Simulation summary

Co2 In1 Ni2 U1 [C2221] / r2SCAN meta-GGA / computed VBM–CBM gap 0.00 eV
La5 P4 Se1 [R-3m] / PET-MAD-S 1.6 (machine-learned potential) / isotropic shear modulus μ (Hill approximation) 42.27 GPa / Young's modulus (Voigt–Reuss–Hill average) 105.1 GPa / second-order elastic constant C11 122.2 GPa / second-order elastic constant C12 34.11 GPa / second-order elastic constant C13 48.70 GPa / second-order elastic constant C33 106.5 GPa
Bi1 Cs1 Te2 [R3m] / DFT (PBEsol) (remark: doubtful) / static relative permittivity 27.4
Sr2Ca2Sb2Se [I4/mmm] / MACE-MPA-0 (machine-learned potential) / isotropic shear modulus μ (Hill approximation) 17.03 GPa / Young's modulus (Voigt–Reuss–Hill average) 43.47 GPa / second-order elastic constant C11 73.74 GPa / second-order elastic constant C12 5.91 GPa / second-order elastic constant C13 12.82 GPa / second-order elastic constant C33 81.30 GPa
As2 In3 P1 [Pm], ordered Pm structure with 50% unlike-atom pairs / PET-OMat-S (machine-learned potential) / formation energy -0.23 eV/atom
Ga2 O5 Pb2 [Immm] / r2SCAN meta-GGA / formation energy -1.37 eV/atom
Ta5In3 [Cmmm] / PET-OMAD-S (machine-learned potential) / lowest ω_opt(Γ) (< 0 if imaginary) 91.23 cm-1
Co2 S1 [Cmcm] / rev-vdW-DF2 / volume 13.8 Å³/atom
BaCaScTiO6 [F-43m] / HSE06 hybrid DFT / formation energy -2.96 eV/atom
C1 W2 Zn1 [R-3m] / PET-OMAD-S (machine-learned potential) / second-order elastic constant C44 63.67 GPa / Poisson's ratio νH in the Hill approximation 0.361 / polycrystalline longitudinal elastic wave velocity vl 4.549 km/s / aggregate shear-wave velocity VS 2.122 km/s / θD^el 304.1 K
Cd1 Rh1 Si2 [P4/nmm] / r²SCAN+SOC / volume 16.0 Å³/atom
Gd1 O4 W1 [Cmmm] / DFT (PBEsol) / N(E) within ~0.2 eV of EF 0.433 states/eV per atom / degree of spin polarisation around EF -5.12 % / largest atomic spin magnetic moment 6.755 μ_B
O4 Ti1 Zr1 [I41md], P = 12 GPa / DFT (PBEsol) / volume 11.0 Å³/atom
Mg3 Pt2 Sn2 [R-3m] / HSE06 hybrid DFT / N(E) within ~0.2 eV of EF 0.266 states/eV per atom
Al1 Cr1 F6 [Fm-3m], using the MoAlF6 cell parameters / r2SCAN meta-GGA / effective mass of electrons 1.54 m₀
C6H3F3 [C2/c], P = 6 GPa / HSE06+D3(BJ) / volume 8.5 Å³/atom [measured: C6H3F3 (C2/c) at ambient pressure: volume = 11.65 Å³/atom (233 K, diffraction)]